Calculated properties

At the hybrid DFT (HSE06) level, Li2SnO3 (lithium metastannate) (Cmmm, No. 65) (-1.2% uniaxial strain along [100]) (remark: without LO-TO splitting) shows a highest Γ-point phonon frequency of 675 cm⁻¹.
At the DFT (PBEsol) level, Hf2WN3 (I4/mmm) (remark: without LO-TO splitting) shows a highest Γ-point phonon frequency of 619 cm⁻¹.
At the DFT (PBEsol) level, NaLi3B2F10 (C2/m, No. 12) (+0.5% biaxial strain in the (001) plane) shows a calculated bandgap of 7.33 eV.
According to hybrid DFT (HSE06), CdSiPBi (I212121) has a directional harmonic mean hole mass ⟨1/mh*⟩⁻¹ of 0.081 mₑ.
According to DFT (PBEsol), Y2InAlN4 (P3m1, No. 156) has an electron effective mass m* of 0.17 mₑ.
Measurements on CuI (F-43m) find a band gap of 2.95 eV. At the HSE06+D3 level, CuI (copper monoiodide) (P-3m1, No. 164) shows a calculated lowest direct band-gap energy E_dir of 2.941 eV.
According to DFT (r2SCAN), Ag3Rh (P63/mmc, No. 194) has a basal-plane resistivity due to electron-phonon scattering at 300 K of 9.418 μΩ-cm, a phonon-limited resistivity along the c axis at 300 K of 22.75 μΩ-cm, an electron-phonon coupling constant λ of 0.176 and an electronic MFP λe (T = 300 K) of 29.39 nm.
According to DFT (r2SCAN), Sc2InAlN4 (Pm) (+1% uniaxial strain along [010]) has a strain-induced change in total energy of 0.653 meV atom⁻¹ and a σ (uniaxial, tension positive) of 1.517 GPa.
At the DFT (r2SCAN) level, Hf4GaSi (I422, No. 97) shows a theoretical density of 11.78 g cm⁻³, an average nearest-neighbor distance of 2.753 Å, a cell parameter a of 6.619 Å, a lattice parameter c of 5.224 Å and a mean distance d_avg of the 15 nearest atoms from the Hf site of 3.198 Å.
According to DFT (PBEsol), Mo2W5 (R-3m, No. 166) has a lowest q = 0 optical phonon frequency ν_opt (minus sign if imaginary) of 136.8 cm⁻¹, a basal-plane resistivity due to electron-phonon scattering at 300 K of 5.877 μΩ-cm, a phonon-limited resistivity along the c axis at 300 K of 5.455 μΩ-cm, an electron-phonon coupling constant λ of 0.305 and an electronic MFP λe (T = 300 K) of 15.30 nm.
According to DFT (r2SCAN), Ge13C (I-4m2, No. 119) (-2% biaxial strain in the (001) plane) has a cell parameter a of 3.827 Å, a lattice parameter c of 39.31 Å, a theoretical density of 5.516 g cm⁻³, an average nearest-neighbor distance of 2.358 Å, a shortest C–X distance (X in the first shell) of 2.179 Å and a first-shell C bond distance (max.) of 2.179 Å.
According to DFT (PBEsol), BaSrTe2O8 (R-3) has an electron effective mass m* of 0.47 mₑ.
At the DFT (PBEsol) level, SrAg2GaAl (Imm2, No. 44) (on the lattice of SrAg2GaSn) shows an electron-phonon coupling constant λ of 0.844 and an electronic MFP λe (T = 300 K) of 4.581 nm.
At the hybrid DFT (HSE06) level, La2Cu2I (P-6m2, No. 187) shows a near-Fermi-level density of states (DOS, window half-width ≈ 0.2 eV) of 0.628 states/eV per atom.
At the hybrid DFT (HSE06) level, LiCaZnF6 (P312, No. 149) (remark: without LO-TO splitting) shows a highest Γ-point phonon frequency of 450 cm⁻¹.
At the PET-MAD-S 1.6 (machine-learned potential) level, KSrI3 (Cmcm, No. 63) shows an average volume per atom of 43.7 Å³ per atom.